Calculated properties

PET-OMat-S (machine-learned potential) gives Al<sub>5</sub>PSb<sub>4</sub> (space group #160) a mean atomic volume of 28.2 A^3/atom.
PBEsol gives Ti2TaAlC2 (space group P63/mmc) (-3.6% biaxial strain in the (0001) plane) a mean atomic volume of 12.1 A^3/atom.
revPBE gives PtNiRuSi6 (space group Imm2) a mean atomic volume of 15.2 A^3/atom.
rigid-ion Morse (force field) gives Ti<sub>3</sub>ZrO<sub>8</sub> (space group #3) (+0.8% uniaxial deformation along [001]) a mean atomic volume of 11.0 A^3/atom.
PBEsol predicts that Ag3Cu3Sn2 (space group Pm) (+1.5% biaxial strain in the (001) plane) has a mean atomic volume of 16.1 A^3/atom.
PBEsol predicts that NbLi<sub>4</sub>O<sub>4</sub> (space group #87) (-1.5% uniaxial deformation along [100]) has a mean atomic volume of 10.5 A^3/atom.
PBEsol gives rock-salt CaO (space group #225) a mean atomic volume of 13.5 A^3/atom. Measurements on CaO (Fm-3m) find a volume of 13.95 Å³/atom (298 K, diffraction).
LDA predicts that PbC (space group #166) has a mean atomic volume of 20.3 A^3/atom.
PBE+U predicts that MnTe<sub>2</sub>O<sub>6</sub> (space group #14) has a mean atomic volume of 15.4 A^3/atom.
PBEsol predicts that NiPtGeSi (space group #11) (+1.5% uniaxial deformation along [010]) has a mean atomic volume of 14.1 A^3/atom.
PET-OMAD-S (machine-learned potential) gives GaB2N3 (space group Imm2) (+0.8% biaxial strain in the (001) plane) a mean atomic volume of 7.5 A^3/atom.
r²SCAN predicts that AlGa3P4 (space group P-43m) (+1.2% biaxial strain in the (001) plane) has a mean atomic volume of 20.8 A^3/atom.
SevenNet-0+D3(BJ) (machine-learned potential) predicts that W2Mo2Se7Te (space group P3m1) (+3% biaxial strain in the (0001) plane) has a mean atomic volume of 21.5 A^3/atom.
r²SCAN predicts that RhRu<sub>3</sub>Mo<sub>2</sub>W<sub>2</sub> (space group #6) (-1.2% uniaxial deformation along [100]) has a mean atomic volume of 14.6 A^3/atom.
PBE predicts that Sc<sub>3</sub>SbSeTe<sub>5</sub> (space group #8) has a mean atomic volume of 31.4 A^3/atom.
SevenNet-l3i5 (machine-learned potential) predicts that MgNaSb (space group #129) (-3.6% isotropic strain within the (001) plane) has a mean atomic volume of 26.5 A^3/atom. In experiments on unstrained MgNaSb (P4/nmm), the volume is 27.57 Å³/atom (diffraction).
PBEsol gives WTiO<sub>5</sub> (space group #107) (P = 8 GPa) a mean atomic volume of 16.3 A^3/atom.
PBEsol gives SnPbCs<sub>2</sub>Br<sub>2</sub>Cl<sub>4</sub> (space group #139) a mean atomic volume of 35.9 A^3/atom.
r²SCAN gives ZrSiO<sub>4</sub> (space group #3) a mean atomic volume of 18.8 A^3/atom. In experiments on ZrSiO4 (I41/amd), the volume is 10.95 Å³/atom (diffraction).
LDA predicts that VNa<sub>3</sub>O<sub>4</sub> (space group #121) has a mean atomic volume of 14.0 A^3/atom.
PBE predicts that Cu<sub>2</sub>Ni (space group #225) has a mean atomic volume of 13.9 A^3/atom.
CHGNet 0.3.0 (machine-learned potential) predicts that tetragonal perovskite RuSrO<sub>3</sub> (space group #140) (+3% uniaxial deformation along [110]) has a mean atomic volume of 12.7 A^3/atom. Experiment gives unstrained RuSrO3 (Pnma) a volume of 12.08 Å³/atom (diffraction).
rev-vdW-DF2 gives hexagonal BN (-2% uniaxial deformation along [1-100]) a mean atomic volume of 8.8 A^3/atom. When unstrained BN (P63/mmc) is measured, the volume is 9.04 Å³/atom (diffraction).
PET-MAD-S 1.6 (machine-learned potential) predicts that Pb<sub>4</sub>Sn<sub>2</sub>C<sub>3</sub>Ge<sub>3</sub> (space group #156) (remark: doubtful: it relaxed to a cell whose proportions differ from the given one's by over 8%) has a mean atomic volume of 23.5 A^3/atom.
MACE-MPA-0 (machine-learned potential) gives Sn<sub>6</sub>Mn<sub>6</sub>Mg (space group #191) (+2% isotropic strain within the (0001) plane) a mean atomic volume of 18.8 A^3/atom.
PBE predicts that sillimanite (Al2SiO5) (space group Pnma) has a mean atomic volume of 10.7 A^3/atom. Experiment gives it a volume of 10.38 Å³/atom (298 K, diffraction).
TPSS gives TaSn<sub>2</sub>ScO<sub>6</sub> (space group #38) a mean atomic volume of 13.9 A^3/atom.
PBE predicts that hexagonal CdS (-1% isotropic strain within the (0001) plane) has a mean atomic volume of 25.6 A^3/atom. Experimentally, unstrained CdS (P63mc) has a volume of 25.12 Å³/atom (diffraction).
PBEsol predicts that Pb<sub>3</sub>S<sub>2</sub>Se (space group #71) (-0.75% uniaxial deformation along [100]) has a mean atomic volume of 26.5 A^3/atom.
MACE-MPA-0 (machine-learned potential) gives corundum V<sub>2</sub>O<sub>3</sub> (space group #167) (remark: doubtful: it relaxed to a cell whose proportions differ from the given one's by over 8%) a mean atomic volume of 10.7 A^3/atom. When V2O3 (R-3c) is measured, the volume is 9.86 Å³/atom (diffraction).
PBE gives AlAuTe<sub>2</sub> (space group #166) a mean atomic volume of 24.6 A^3/atom.
rigid-ion Morse (force field) predicts that cubic BaTiO3 (space group Pm-3m) (at 3 GPa) has a mean atomic volume of 12.6 A^3/atom. When BaTiO3 (Pm-3m) at ambient pressure is measured, the volume is 12.89 Å³/atom (diffraction).